Computed values

Crystal; Symmetry; Theory; Volume per atom [Å^3/atom]; expt.
orthorhombic perovskite lanthanum gallate; -; hybrid DFT (HSE06); 11.8; volume = 11.78 Å³/atom (diffraction)
HfSe₃Ta₅; Pmmn, #59; r2SCAN+rVV10; 19.2; -
Ce₃Cl₃Si; Pm3̄m, #221; DFT (r2SCAN); 29.1; -
Mn₃O₆Os; R3, #146; r2SCAN+U; 11.0; -
Cl₆PdRe; P2₁/c, #14; r2SCAN+rVV10; 23.5; -
O₂SSbY; P2₁/m, #11; DFT (PBE); 20.3; -
Sc2RuIn; P4/mmm; DFT (PBE); 19.6; volume = 19.23 Å³/atom (293 K, diffraction)
double perovskite Ba₂NiO₆Os; -; r2SCAN+U; 13.1; Ba2NiO6Os (P-3m1): volume = 13.36 Å³/atom (diffraction)
MgMnF4; Cmc21; DFT (PBE); 13.4; -
Ca₂LaNaS₄; Cmmm, #65; r2SCAN+rVV10; 23.9; -
BHf₃Si₃Ta₂; P6₃/mcm, #193; DFT (r2SCAN); 15.7; -
InNbO₃; C2/m, #12; DFT (PBE); 20.1; -
K₂Mn₂O₁₇V₉; P1, #1; r2SCAN+U; 12.3; -
As2SeS; P1; rev-vdW-DF2; 24.0; -
W2Ru5SnB2; Cmmm; DFT (PBE); 13.5; -
BiFeO₃ (bismuth ferrite); P6₃/mmc, #194; r2SCAN+U; 13.7; BiFeO3 (R3c): volume = 12.36 Å³/atom (296 K, diffraction)
BCoY; P4/nmm, #129; DFT (PBE); 15.8; -
K2AgPdBr6; P21/c; r2SCAN+rVV10; 28.2; -
cubic barium bismuthate; Fm3̄m, #225; r2SCAN+rVV10; 16.5; volume = 16.90 Å³/atom (diffraction)
CdLi₆Se₄; P4̄2m, #111; HSEsol; 19.5; -
AsMn₄RbSe₃; Cmcm, #63; r2SCAN+rVV10; 27.4; -
NaGeCl3; R3c; r2SCAN+rVV10; 27.9; -
YOBr (yttrium oxybromide); P4/nmm, #129; DFT (r2SCAN); 21.1; -
Ca₅Sn₃Sr; Imm2, #44; DFT (r2SCAN); 37.0; -